Computed values

B3LYP run on BiNbO4 [P2/c] finished: calculated smallest direct gap = 3.748 eV [measured: BiNbO4 (P-1): band gap 3.36 eV (powder, diffuse reflectance)]
r²SCAN run on CaSrZn2Sn2 [P-3m1, No. 164] finished: density of states within about 0.2 eV of the Fermi energy = 0.163 states/eV per atom